First-principles data

According to PBE+D3(BJ), vacancy-ordered double perovskite rubidium hexachlorostannate in #225 (under uniaxial strain of +3% in the [110] direction) has an average ε<sub>∞</sub> of 2.899 and a static refractive index n(0) averaged over directions of 1.703. Experiment gives unstrained Rb2SnCl6 (Fm-3m) a refractive index of 1.658 (at 589 nm). At the PBEsol level, rhombohedral ordered Ga<sub>0.5</sub>Al<sub>0.5</sub>P in #160 (in the unit cell of GaAlAs<sub>2</sub>) (remark: doubtful) shows an average ε<sub>∞</sub> of 10.29 and a static refractive index n(0) averaged over directions of 3.208. At the PBEsol level, rhombohedral C<sub>2</sub>SiZr in #160 (in the unit cell of TiSiC<sub>2</sub>) (remark: doubtful) shows an average ε<sub>∞</sub> of 15.71 and a static refractive index n(0) averaged over directions of 3.963. At the PBE level, tetragonal C<sub>2</sub>PbSi in #115 (remark: doubtful) shows an average ε<sub>∞</sub> of 11.62 and a static refractive index n(0) averaged over directions of 3.409. According to LDA, zincblende boron phosphide has an average ε<sub>∞</sub> of 9.150, a static refractive index n(0) averaged over directions of 3.025 and an optical birefringence (extraordinary minus ordinary) of 0.000. In the lab, it shows an electronic permittivity of 8.2 (zinc-blende) and a refractive index of 3 (at 632.8 nm, 298 K, Brewster angle). According to PBEsol, GaAlAs2 in P-4m2 (-4.5% biaxial strain in the (001) plane) (remark: doubtful) has an average ε<sub>∞</sub> of 11.47. According to PBEsol, cubic HfMg<sub>4</sub>N<sub>4</sub> in #215 has an average ε<sub>∞</sub> of 5.665, a static refractive index n(0) averaged over directions of 2.380 and an optical birefringence (extraordinary minus ordinary) of 0.000. According to PBEsol, Rb2PdBr4 in P4/mmm (on the lattice of K2PdBr4) (remark: doubtful) has an average ε<sub>∞</sub> of 3.305 and a static refractive index n(0) averaged over directions of 1.818. According to PBE, cubic perovskite yttrium orthoaluminate in #221 has an average ε<sub>∞</sub> of 4.658. As measured, YAlO3 (orthorhombic distorted perovskite (Pbnm), Pnma) has an electronic permittivity of 3.7 (single crystal, along c, 300 K, spectroscopic ellipsometry). At the PBEsol level, MgZnPI in P3m1 (at 2 GPa) (remark: doubtful) shows an average ε<sub>∞</sub> of 6.556 and a static refractive index n(0) averaged over directions of 2.560. At the RPBE level, tetragonal Be<sub>2</sub>Li<sub>2</sub>SSi in #99 (remark: doubtful) shows an average ε<sub>∞</sub> of 9.615. At the r2SCAN level, rhombohedral AlCuO<sub>6</sub>Ti<sub>2</sub> in #146 (under biaxial strain of -0.75% in the (0001) plane) (remark: doubtful) shows an average ε<sub>∞</sub> of 8.294 and a static refractive index n(0) averaged over directions of 2.880. According to PBE, trigonal Al<sub>2</sub>BIn<sub>3</sub>N<sub>6</sub> in #157 (under uniaxial strain of -0.5% in the [0001] direction) (remark: doubtful) has an average ε<sub>∞</sub> of 7.160 and a static refractive index n(0) averaged over directions of 2.676. At the r2SCAN level, cubic AgRbSe in #216 (remark: doubtful) shows an average ε<sub>∞</sub> of 6.260. At the PBEsol level, In3AlGa2P6 in P31m (+1% biaxial strain in the (0001) plane) (remark: doubtful) shows an average ε<sub>∞</sub> of 10.35 and a static refractive index n(0) averaged over directions of 3.217. At the PBEsol level, VCoSi in F-43m (+3% biaxial strain in the (001) plane, other dimensions held) (remark: doubtful) shows an average ε<sub>∞</sub> of 28.75 and a static refractive index n(0) averaged over directions of 5.361. At the PBE level, zinc-blende GaN in F-43m shows an average ε<sub>∞</sub> of 6.120. Measurements on it find an electronic permittivity of 5.35 (zinc blende, single crystal, 300 K). At the LDA level, KMgSb in P4/nmm (-1.5% biaxial strain in the (110) plane) (remark: doubtful) shows an average ε<sub>∞</sub> of 7.770 and a static refractive index n(0) averaged over directions of 2.788. According to LDA, orthorhombic ordered Ge<sub>0.5</sub>Sn<sub>0.5</sub>O<sub>2</sub> in #65 (remark: doubtful) has an average ε<sub>∞</sub> of 4.473 and a static refractive index n(0) averaged over directions of 2.115. According to PBEsol, trigonal ordered In<sub>0.5</sub>Al<sub>0.5</sub>N in #156 (under biaxial strain of +0.5% in the (0001) plane) (remark: doubtful) has an average ε<sub>∞</sub> of 6.362. According to PBEsol, zincblende cadmium telluride in #216 (at 1 GPa) (remark: doubtful) has an average ε<sub>∞</sub> of 9.266. In experiments on CdTe (zincblende, F-43m) at ambient pressure, the electronic permittivity is 7.1 (300 K). At the PBE level, SrCaF4 in P4/nmm shows an average ε<sub>∞</sub> of 2.276, a static refractive index n(0) averaged over directions of 1.509 and an optical birefringence (extraordinary minus ordinary) of 0.003. At the PBEsol level, orthorhombic indium monosulfide (at 3 GPa) (remark: doubtful) shows an average ε<sub>∞</sub> of 12.55 and a static refractive index n(0) averaged over directions of 3.543. At the PBE+D3(BJ) level, 1T-tin diselenide (under biaxial strain of -1.5% in the (0001) plane) (remark: doubtful) shows an average ε<sub>∞</sub> of 12.43. In the lab, unstrained SnSe2 (P-3m1) shows an electronic permittivity of 9.4 (along c, infrared reflectivity). According to PBE+D3(BJ), zinc-blende InP in F-43m (remark: doubtful) has an average ε<sub>∞</sub> of 11.47 and a static refractive index n(0) averaged over directions of 3.387. Experiment gives InP (F-43m) an electronic permittivity of 9.9 (cubic) and a refractive index of 3.5 (bulk). According to PBEsol, zincblende aluminum nitride (under uniaxial strain of +2% in the [001] direction, other dimensions fixed) has an average ε<sub>∞</sub> of 4.683, a static refractive index n(0) averaged over directions of 2.164 and an optical birefringence (extraordinary minus ordinary) of -0.003. Experimentally, unstrained AlN (wurtzite, P63mc) has a refractive index of 2.15 (300 K, infrared). Experimentally, unstrained AlN (zinc blende, F-43m) has an electronic permittivity of 4.2. According to PBEsol, CsCl-type thallium bromide in #221 has an average ε<sub>∞</sub> of 6.653, a static refractive index n(0) averaged over directions of 2.579 and an optical birefringence (extraordinary minus ordinary) of 0.000. Experimentally, it has an electronic permittivity of 5.41 (CsCl type) and a refractive index of 2.418 (at 589 nm). At the PBEsol level, wurtzite cadmium sulfide (remark: doubtful) shows an average ε<sub>∞</sub> of 6.264 and a static refractive index n(0) averaged over directions of 2.503. As measured, it has an electronic permittivity of 5.2 (wurtzite, averaged) and a refractive index of 2.506 (greenockite, at 589 nm, anisotropic crystal). At the LDA level, trigonal Al<sub>5</sub>InSb<sub>6</sub> in #157 (under biaxial strain of +2% in the (0001) plane) (remark: doubtful) shows an average ε<sub>∞</sub> of 12.65 and a static refractive index n(0) averaged over directions of 3.557. At the PBEsol level, BAlP2 in P3m1 (remark: doubtful) shows an average ε<sub>∞</sub> of 10.17. At the PBE level, SnSi4C5 in I-4m2 (+1.5% biaxial strain in the (001) plane) (remark: doubtful) shows an average ε<sub>∞</sub> of 7.685 and a static refractive index n(0) averaged over directions of 2.772. At the LDA level, trigonal ordered SnS<sub>1.5</sub>Se<sub>0.5</sub> in #156 (at 1.5 GPa) (remark: doubtful) shows an average ε<sub>∞</sub> of 10.84.